Computed values

| Crystal | Space group | Case | Functional | Remark | Result | measured |
|---|---|---|---|---|---|---|
| YBO2Se | #36 | point defect S_O (next to 2 B), 1 of 12 replaced | DD-r2SCANH | - | computed largest energy gap near the Fermi level 4.176 eV; computed HOMO-LUMO gap 4.176 eV | undoped YBO2Se (Cmc21): band gap 3.45 eV (optical) |
| NbOBr3 | #113 | - | TM | - | computed largest energy gap near the Fermi level 2.166 eV; computed HOMO-LUMO gap 2.166 eV | - |
| Ga6AlP4As3 | Imm2 | In substituting for Ga (site 6 of 6), 1 in 12 | HISS+SOC | - | computed largest energy gap near the Fermi level 2.230 eV; computed HOMO-LUMO gap 2.230 eV | - |
| NaAu3ZrTe4 | P-43m | - | AM05 | - | computed largest energy gap near the Fermi level 0.580 eV; computed HOMO-LUMO gap 0.580 eV | - |
| SrSnO3 (strontium tin oxide) | #74 | point defect Si_Sn, 25% Si doping | r2SCAN meta-GGA | - | computed largest energy gap near the Fermi level 2.443 eV; computed HOMO-LUMO gap 2.443 eV | undoped SrSnO3 (Pnma): band gap 3.9 eV (powder, 295 K, UV-Vis-NIR reflectance) |
| ordered CdS0.6Te0.4 | #8 | point defect P_S (site 3 of 3), 1 of 9 replaced | DFT (PBEsol) | - | computed largest energy gap near the Fermi level 0.492 eV; computed HOMO-LUMO gap 0.000 eV | CdS0.6Te0.4 (alloy): optical gap 1.54 eV (film, direct allowed transition, Tauc plot) |
| RbLiZnO2 (rubidium lithium zinc oxide) | #12 | point defect S_O (3-fold site), 12.5% S doping | HSE06 hybrid DFT | - | computed largest energy gap near the Fermi level 3.675 eV; computed HOMO-LUMO gap 3.675 eV | - |
| CsLaIn2I6 | R3 | Cd substituting for In (site 1 of 2), 12.5% Cd | optPBE-vdW | doubtful: the moment doesn't fit the electron count, so bands are partly filled on this k-mesh | computed largest energy gap near the Fermi level 0.807 eV; computed HOMO-LUMO gap 0.000 eV | - |
| ZrS (zirconium sulfide) | #109 | point defect Ti_Zr, 1 of 18 replaced | HISS+SOC | doubtful: the k-points may have missed a band edge, or a crossing of bands | computed largest energy gap near the Fermi level 0.417 eV; computed HOMO-LUMO gap 0.417 eV | undoped ZrS (NaCl type, Fm-3m): band gap 0 eV (a metal, no gap) |
| 2H-SiC | P63mc | Sn substituting for Si, 1 in 24 | HSE06 hybrid DFT | - | computed largest energy gap near the Fermi level 3.194 eV; computed HOMO-LUMO gap 3.194 eV | undoped SiC (2H, P63mc): band gap 3.3 eV (298 K, indirect, approximate) |
| Ba2SrV2O8 | R-3m | neutral O interstitial, 26-atom cell | DFT (PBEsol) | - | computed largest energy gap near the Fermi level 2.185 eV; computed HOMO-LUMO gap 0.483 eV | - |
| ZB InAs | - | point defect P_In, 1 of 16 replaced | r2SCAN meta-GGA | - | computed largest energy gap near the Fermi level 0.359 eV; computed HOMO-LUMO gap 0.359 eV | undoped InAs (zincblende, F-43m): band gap 0.35 eV (300 K) |
| BaSi2 | P4332 | - | revPBE0 | - | computed largest energy gap near the Fermi level 0.881 eV; computed HOMO-LUMO gap 0.881 eV | BaSi2 (Pnma): band gap 1.3 eV |
| ordered Sn0.125Ge0.25Si0.625 | #121 | - | DFT (PBEsol) | - | computed largest energy gap near the Fermi level 0.398 eV; computed HOMO-LUMO gap 0.398 eV | - |
| B4PAs2Sb | #160 | neutral point defect V_As (site 1 of 2), 32 atoms per supercell | HSE06 hybrid DFT | doubtful: the cell, or its vacuum, may be too small for this result | computed largest energy gap near the Fermi level 1.408 eV; computed HOMO-LUMO gap 1.408 eV; highest spin moment of any atom 0.398 μB | - |
| ordered Cd0.125Hg0.875S0.5Se0.5 | #6 | - | HSE06 hybrid DFT | - | computed largest energy gap near the Fermi level 0.219 eV; computed HOMO-LUMO gap 0.219 eV | - |
| Cd2Zn5S5Se2 | R3m | - | HISS | - | computed largest energy gap near the Fermi level 2.864 eV; computed HOMO-LUMO gap 2.864 eV | - |
| Y2SnTe4 | P-1 | Bi substituting for Sn, 1 in 5 | r2SCAN meta-GGA | - | computed largest energy gap near the Fermi level 0.583 eV; computed HOMO-LUMO gap 0.000 eV | - |
| ordered In0.8Ga0.2P0.6Sb0.4 | #119 | neutral point defect Sb_P (next to 4 In), 30 atoms per supercell | HISS | - | computed largest energy gap near the Fermi level 0.965 eV; computed HOMO-LUMO gap 0.965 eV | - |
| CuGaCr4S8 | F-43m | neutral Cu interstitial, 28-atom cell | HSE06 hybrid DFT | not the ground state; doubtful: the moment doesn't fit the electron count, so bands are partly filled on this k-mesh | computed largest energy gap near the Fermi level 0.604 eV; computed HOMO-LUMO gap 0.000 eV; net μ_spin per cell 24.25 μB; highest spin moment of any atom 3.174 μB | - |
| ordered In0.25Al0.75P0.5As0.5 | #156 | point defect S_P (next to 1 Al and 3 In), 1 of 18 replaced | DD-r2SCANH | - | computed largest energy gap near the Fermi level 2.026 eV; highest spin moment of any atom 0.056 μB | - |
| ZrSSe | #156 | point defect As_Se (site 4 of 4), 8.33% As doping | HSE06+D3(BJ) | - | computed largest energy gap near the Fermi level 0.212 eV; computed HOMO-LUMO gap 0.000 eV | ZrSSe (P-3m1): band gap 1.46 eV (single crystal, n-type, approximate) |
| K2PdF6 (potassium palladium fluoride) | #164 | neutral point defect Pd_i, 27 atoms per supercell | GW (G0W0@r2SCAN) | doubtful | computed largest energy gap near the Fermi level 2.781 eV | - |
| stannite SnHgCu2Se4 | - | point defect Au_Cu, 1 of 8 replaced | HSE06 hybrid DFT | - | computed largest energy gap near the Fermi level 0.244 eV; computed HOMO-LUMO gap 0.244 eV | undoped SnHgCu2Se4 (stannite, I-42m): band gap 0.17 eV (300 K, direct) |
| AlSb | F-43m | - | SCAN0 | - | computed largest energy gap near the Fermi level 2.525 eV; computed HOMO-LUMO gap 2.525 eV | band gap 1.58 eV (sphalerite, 300 K, indirect) |
| SnZrS2Se2 | #8 | - | B3LYP | - | computed largest energy gap near the Fermi level 1.028 eV; computed HOMO-LUMO gap 1.028 eV | - |
| ordered CdS0.6Se0.4 | #5 | neutral point defect S_i, 30 atoms per supercell | DD-r2SCANH | - | computed largest energy gap near the Fermi level 1.976 eV; computed HOMO-LUMO gap 1.976 eV | - |
| 1T-PtS2 | - | - | TASK | - | computed largest energy gap near the Fermi level 0.973 eV; computed HOMO-LUMO gap 0.973 eV | band gap 0.95 eV |
| MgCdZn4Te6 (magnesium cadmium zinc telluride) | #25 | neutral point defect V_Te (site 5 of 6), 24 atoms per supercell | DFT (PBEsol) | - | computed largest energy gap near the Fermi level 1.091 eV; computed HOMO-LUMO gap 1.091 eV | - |
| SnAuScS2Se | #63 | - | revM06 | - | computed largest energy gap near the Fermi level 2.681 eV; computed HOMO-LUMO gap 2.681 eV | - |
| chalcopyrite AlAgSe2 | - | point defect Na_Al, 10% Na doping | rev-vdW-DF2 | - | computed largest energy gap near the Fermi level 1.122 eV; computed HOMO-LUMO gap 0.000 eV | undoped AlAgSe2 (I-42d): band gap 2.55 eV |
| CaV2O5 (calcium vanadium oxide) | #59 | - | DSH | doubtful | computed largest energy gap near the Fermi level 5.088 eV | - |